Computed values

At the r2SCAN+D3(BJ) level, SeBr<sub>3</sub> in Cm, no. 8 (P = 1 GPa) shows a V/N of 29.3 A^3/atom.
According to PBEsol, Mg4FeSTe4 in I-4 has a V/N of 29.7 A^3/atom.
At the rev-vdW-DF2 level, TiSOCl6 in P-1 (at 1 GPa) shows a V/N of 22.6 A^3/atom.
As measured, NaYbSe2 (R-3m) has a volume of 24.67 Å³/atom (298 K, diffraction). According to PET-OMat-S (machine-learned potential), NaYbSe<sub>2</sub> in P6<sub>3</sub>/mmc, no. 194 has a V/N of 25.7 A^3/atom.
In the lab, C6Cl2N2S4 (P21/c) at ambient pressure shows a volume of 16.90 Å³/atom (293 K, diffraction). According to rVV10, C<sub>6</sub>Cl<sub>2</sub>N<sub>2</sub>S<sub>4</sub> in P2<sub>1</sub>/c, no. 14 (P = 8 GPa) has a V/N of 13.3 A^3/atom.
At the PET-OMat-S (machine-learned potential) level, PdCu2Si in I-4m2 shows a V/N of 12.8 A^3/atom.
According to PBEsol, Rb<sub>2</sub>AsSnH in P2<sub>1</sub>/m, no. 11 has a V/N of 30.8 A^3/atom.
At the AM05 level, V<sub>4</sub>Mo<sub>3</sub>Ru<sub>2</sub> in P-3m1, no. 164 (P = 8 GPa) shows a V/N of 13.4 A^3/atom.
In the lab, unstrained TlFeSe2 (C2/m) shows a volume of 25.75 Å³/atom (diffraction). According to HSE03, TlFeSe2 in C2/m (-2% uniaxial strain along [010]) (remark: not the ground state; doubtful) has a V/N of 25.6 A^3/atom.
In experiments on La2NiO4 (I4/mmm), the volume is 13.52 Å³/atom (diffraction). At the GAM level, high-temperature tetragonal La<sub>2</sub>NiO<sub>4</sub> shows a V/N of 14.0 A^3/atom.
According to HSE06, LuZr<sub>4</sub>TiGe<sub>4</sub> in P4/m, no. 83 has a V/N of 19.3 A^3/atom.
According to PBEsol, CdSnAs<sub>2</sub> (cadmium tin arsenide) in Pmn2<sub>1</sub>, no. 31 has a V/N of 28.3 A^3/atom.
At the WC level, Ge<sub>5</sub>Si<sub>3</sub> in P-4m2, no. 115 shows a V/N of 22.2 A^3/atom.
At the r²SCAN level, Y5HfN6 in C2/m (at 10 GPa) shows a V/N of 13.3 A^3/atom.
At the PET-MAD-S 1.6+D3(BJ) (machine-learned potential) level, Cd<sub>2</sub>SeTe in Pmn2<sub>1</sub>, no. 31 shows a V/N of 31.3 A^3/atom.
According to PBEsol, CrInTe4 in P2/m (-1.5% uniaxial strain along [010]) has a V/N of 27.1 A^3/atom.